Calculated properties

When C (Fd-3m) is measured, the smallest direct gap is 7.06 eV (extrapolated to 0 K, by spectroscopic ellipsometry, on type IIa diamond, or 7.14 eV by another analysis of the spectra). At the GGA-PBEsol level, cubic diamond (carbon) (uniaxially strained by -1.5% along [110], zero transverse strain) shows a calculated smallest direct gap of 5.286 eV.